Simulation summary

Within HISS+SOC, LaPtAsO in P4/nmm is found to have a computed bandgap of 0.00 eV. Within HSE06+D3(BJ), ZrTa3Si4Te4 in I4mm (biaxially strained by +2.4% in the (001) plane) is found to have a computed bandgap of 0.00 eV. Ir2PtCuAl2 in C2 was studied in hybrid DFT (HSE06), where its computed bandgap equals 0.00 eV. NbRu2Pt in P4/mmm ([100]–[001] shear strain: +3.38%) was studied in MS-PBEl, where its computed bandgap equals 0.00 eV. Within DFT (r2SCAN), B5N2P2Sb in R3m is found to have a computed bandgap of 0.00 eV. Within MS-PBEl, ScNbAs in P4/nmm is found to have a computed bandgap of 0.00 eV. HfMoC2 in R3m was studied in hybrid DFT (HSE06), where its computed bandgap equals 0.00 eV. Within LAK, B19 MoRh is found to have a computed bandgap of 0.00 eV. Experiment gives MoRh (phase not stated) a band gap of 0 eV (a metal, no gap). Within rVV10, SnSb2Te4 in R-3m (-1.5% uniaxial strain along [1-100], other dimensions held) (remark: doubtful: the gap is so narrow that the bands may be crossed or inverted) is found to have a computed bandgap of 0.09 eV. MgRh2NiC in P4/mmm (-2.4% biaxial strain parallel to (110), zero out-of-plane strain) was studied in HISS, where its computed bandgap equals 0.00 eV. Within hybrid DFT (HSE06), ZnRhF6 in R-3 (+2.4% biaxial strain parallel to (0001), zero out-of-plane strain) is found to have a computed bandgap of 2.19 eV. Ba2InO3Br in P4/nmm (+1% biaxial strain in the (001) plane) was studied in hybrid DFT (HSE06), where its computed bandgap equals 3.22 eV. FeGa2Te4 in P-42m was studied in hybrid DFT (HSE06) (remark: not the ground state), where its computed bandgap equals 0.92 eV. Within TASK, zircon-type LuVO4 in I41/amd (under an applied pressure of 6 GPa) is found to have a computed bandgap of 3.83 eV. In the lab, LuVO4 (I41/amd) at ambient pressure shows a band gap of 3.79 eV (normal-incidence reflectance maximum). Ga8PAs3Sb4 in R3m was studied in MS0, where its computed bandgap equals 0.00 eV. TaAsO5 in P4/nmm was studied in HSE12, where its computed bandgap equals 5.94 eV. Ba4HfGe3O12 in P4/mmm was studied in WC, where its computed bandgap equals 1.40 eV. In3Ga5Se5S3 in P3m1 (+0.75% biaxial strain in the (0001) plane) was studied in r2SCAN+D3(BJ), where its computed bandgap equals 1.11 eV. Within hybrid DFT (HSE06), Li2KI3 in P-4m2 (under an applied pressure of 4 GPa) is found to have a computed bandgap of 4.87 eV. Within r2SCAN+D3(BJ)-ATM, Zr3O in R-3c is found to have a computed bandgap of 0.00 eV. TaZrC2 in R3m (on the lattice of TaNbC2) was studied in hybrid DFT (HSE06), where its computed bandgap equals 0.00 eV. GaAl3AsSb3 in R3m was studied in TASK, where its computed bandgap equals 1.30 eV. Sr2SnSiO6 in P21 was studied in PBEsol+D3(BJ), where its computed bandgap equals 2.67 eV. La2CuAgGe2 in P-6m2 was studied in r2SCAN+SOC, where its computed bandgap equals 0.00 eV.